B$_{2}$CLuNi$_{2}$ (space group I4/mmm, no. 139)
functional: vdW-DF3-opt2
longitudinal sound speed c$_{l}$: 5.88 km/s
shear sound velocity: 2.97 km/s
Debye temp.: 447 K
experimental value: Debye temperature = 360 K (calorimetric, specific heat)

hexagonal B$_{2}$Mg
functional: RPBE
longitudinal sound speed c$_{l}$: 10.7 km/s
shear sound velocity: 6.65 km/s
Debye temp.: 991 K
experimental value: Debye temperature = 750 K (calorimetric, from zero-field background analysis, specific heat)